Computed values

formula, space group, case, method, remark, volume [Å³ per atom], experiment
SnSi₂CGe₂, P3m1, -, DFT (PBEsol), doubtful: the cell's symmetry or starting geometry may have kept it from a lower structure, 19, -
AgCuAl6, P4/mmm, +0.8% biaxial strain in the (001) plane, EAM (force field), -, 16, -
InS (indium(II) sulfide), C2/m, -, DFT (LDA), -, 22, InS (Pnnm): volume = 23.29 Å³/atom (diffraction)
VHf₆SiC₄, P-6m2, -, PET-OMat-S (machine-learned potential), -, 15, -